Simulation summary

Formula; Space group; Method; Remark; Volume [Å³ per atom]; lab value
monoclinic chromium(II) fluoride; No. 14; LAK; -; 13; volume 12.96 Å³/atom (diffraction)
FeSi2; Cmce; PBE+D3; -; 12; volume 12.54 Å³/atom (diffraction)
MnGeAs2; I-42d; MS2; -; 23; -
β-Ti3Au; No. 223; r2SCAN+rVV10; -; 16; volume 16.54 Å³/atom (diffraction)
orthorhombic CsGeB3O7; No. 33; rVV10; -; 14; volume 13.69 Å³/atom (293 K, diffraction)
dolomite (calcium magnesium carbonate); -; revPBE; -; 11; volume 10.72 Å³/atom (diffraction)
inverse spinel NiFe2O4; Imma; HSE; -; 10; -
orthorhombic Na3VB6O13; No. 19; PBE+D3; -; 11; volume 10.77 Å³/atom (273 K, diffraction)
monoclinic molybdenum pentafluoride; No. 12; GGA-PBEsol; it relaxed far from the starting structure; 19; volume 14.65 Å³/atom (diffraction)
cubic Fe2VSn; No. 225; MACE-MPA-0 (a learned potential that was trained on PBE), at its own relaxed structure and not DFT's; -; 13; volume 13.23 Å³/atom (diffraction)
vysotskite (palladium sulfide); -; LDA; -; 16; volume 17.07 Å³/atom (diffraction)
monoclinic rhodium silicide; No. 14; MACE-MPA-0 (a learned potential that was trained on PBE), at its own relaxed structure and not DFT's; -; 13; volume 13.04 Å³/atom (diffraction)
thenardite-type cadmium orthosilicate; -; r2SCAN, at 300 K with vibrations; -; 13; -
hexagonal beryllium; No. 194; B3LYP; -; 8; volume 8.11 Å³/atom (diffraction)
cubic Bi12GeO20; No. 197; r2SCAN+D3; -; 16; volume 15.82 Å³/atom (diffraction)
CsCl-type TiCo; -; GGA-PBEsol; -; 13; -
monoclinic Mg7Si4O14(OH)2; No. 5; vdW-DF2; -; 10; Mg7Si4O14(OH)2 (Pmma): volume 9.28 Å³/atom (diffraction)
hexagonal CrH; P63/mmc; vdW-DF3-opt2; -; 7; -
Bi2O2Se; I4/mmm; RPBE; -; 20; volume 18.49 Å³/atom (diffraction)
sursassite (Mn2Al3Si3O11(OH)3); -; BLYP; -; 10; volume 9.33 Å³/atom (diffraction)
rhombohedral zinc silicate; No. 148; HSE; -; 13; volume 12.42 Å³/atom (diffraction)
monoclinic NbS2Cl2; No. 12; r2SCAN+rVV10; -; 22; volume 21.75 Å³/atom (diffraction)
tetragonal ScAu2; No. 139; AM05; -; 18; -
Ni3S2; R32; PBE+D3; D3 may have made this false; 13; volume 13.60 Å³/atom (diffraction)